Simulation summary

Calculations on ZnAl₂SnN₄ (I4̄2m) with HSE06 hybrid DFT yield a bulk modulus B of 183 GPa.
With HSE06 hybrid DFT, we obtain for BaSr₂MgSi₂O₈ (P3̄m1) (on the lattice of BaCa2MgSi2O8) a computed electronic band gap of 7.0 eV.
Calculations on Ta₅Si (R3̄m) with DFT (PBEsol) yield a density of states within about 0.2 eV of the Fermi energy of 0.807 states/eV per atom.
With r2SCAN meta-GGA, we obtain for AgTaF₆ (R3̄m) (remark: doubtful) a directionally averaged hole effective mass (harmonic mean) of 4.253 m_0.
Calculations on Ti₃S₃Se₂Te (R3) (+3.6% uniaxial strain along [0001], other dimensions held) with HSE06+D3(BJ) yield a computed electronic band gap of 0.0 eV.
With DFT (PBEsol), we obtain for TaPt₂ (Immm) an energy difference ΔE with respect to the I4/mmm phase of -18.77 meV/atom, a ν_VRH of 0.312, a polycrystalline longitudinal elastic wave velocity v_l of 4.693 km s⁻¹, a polycrystalline shear wave velocity of 2.454 km s⁻¹ and a Debye temperature Θ_D from the average sound velocity of 327.4 K.
Calculations on InGa₃BSb₅ (R3m) with r2SCAN meta-GGA yield an enthalpy of formation of 0.0 eV/atom.
With MACE-MPA-0 (machine-learned potential), we obtain for Sc₃Te₂Se (P3̄m1) (-4.5% uniaxial strain along [0001], other dimensions held) (remark: without LO-TO splitting) a maximum zone-center phonon frequency (no LO-TO splitting) of 216 cm⁻¹.
With PET-OMAD-S (machine-learned potential), we obtain for ScPdAu4 (C2/m) a volume of 17 Å^3/atom.
Calculations on Ba2InBiO6 (R-3) with WC yield a volume of 15 Å^3/atom.
With r2SCAN meta-GGA, we obtain for Li₂TiO₃ (Cmmm) a conduction-band effective mass of 0.94 m_0.
With DFT-LDA, we obtain for K2MgGeS4 (I-42m) (remark: doubtful) a directionally averaged hole effective mass (harmonic mean) of 1.424 m_0.
Calculations on CsSnH (Ama2) with PET-OMAD-S (machine-learned potential) yield a VRH shear modulus G of 6.32 GPa, a modulus of elasticity (Hill average) of 15.88 GPa, a ν_VRH of 0.256, a polycrystalline longitudinal elastic wave velocity v_l of 2.111 km s⁻¹, a polycrystalline shear wave velocity of 1.208 km s⁻¹ and a Debye temperature Θ_D from the average sound velocity of 125.5 K.
With TASK, we obtain for Cs₂NaIrO₆ (Fm3̄m) a conduction-band effective mass of 1.47 m_0.
Calculations on Sr₂PtZn (R3m) with HSE06 hybrid DFT yield a volume of 34 Å^3/atom.
Calculations on IrCoNi₂Si₂ (P4mm) (on the lattice of IrPdNi2Si2) with DFT (PBEsol) yield a lowest optical phonon frequency at Γ (imaginary shown as negative) of 84.73 cm⁻¹.
Calculations on Sr₂Ag₈ZnHg (P6̄m2) with DFT-LDA yield a density of states within about 0.4 eV of the Fermi energy of 0.377 states/eV per atom.
Calculations on KInS₃ (Cmc2₁) with BEEF-vdW yield a volume of 29 Å^3/atom.
Calculations on NaScRuH₆ (F4̄3m) with r²SCAN+SOC yield a volume of 8 Å^3/atom.
With DFT (PBEsol), we obtain for tetragonal PtO a volume of 13 Å^3/atom. As measured, it has a volume of 12.34 Å³/atom (diffraction).
Calculations on MoCuPt (I4mm) with PET-OMAD-S (machine-learned potential) yield an enthalpy of formation of -0.1 eV/atom.
With DFT (PBEsol), we obtain for Zn₂ZrTi (P4mm) (on the lattice of Mg2ZrTi) a basal-plane resistivity scaling figure of merit (ρ_0λ) of 11.71 10⁻¹⁶ Ω m² and a ρλ product along [001] of 17.55 10⁻¹⁶ Ω m².
Calculations on RbKAuAs (P2₁/m) with DFT (PBEsol) yield a conduction-band effective mass of 0.28 m_0.
Calculations on In₃GaAl₂As₆ (P4̄m2) with DFT (PBEsol) yield an enthalpy of formation of -0.3 eV/atom.
Calculations on Rb₂MnCl₄Br₂ (I4/mmm) with BLYP yield a magnetic moment of 0.3 μB/atom.
With r²SCAN+D3(BJ), we obtain for HRhS₂ (Pmn2₁) (+2% biaxial strain in the (010) plane) a computed electronic band gap of 0.5 eV.
Calculations on In₃AlSbPAs₂ (Cm) with HSE06 hybrid DFT yield an enthalpy of formation of -0.3 eV/atom.
With optB88-vdW, we obtain for Ca2TlInBr5Cl (P1) a computed minimum vertical band gap of 3.485 eV.
Calculations on RaMg2Se3 (Immm) with HSE06 hybrid DFT yield a computed electronic band gap of 2.7 eV.
With HSE06 hybrid DFT, we obtain for ScAlN₂ (R3̄m) (at 2.5 GPa) a computed electronic band gap of 1.8 eV.
Calculations on Ca₄Sn₂SeS₇ (Pm) with r²SCANh yield a computed minimum vertical band gap of 1.710 eV.
Calculations on Ag₃TaSe₄ (P4̄3m) with DFT (PBEsol) yield a volume of 28 Å^3/atom.